Computed values

1. FeCoPd4 (Pnma): DFT (PBE) mean atomic volume 14 A^3/atom
2. alpha-quartz GeO2: DFT-LDA static dielectric constant 6 [lab value: GeO2 (P42/mnm): static permittivity = 14.5 (single crystal, in the basal plane, infrared reflectance)]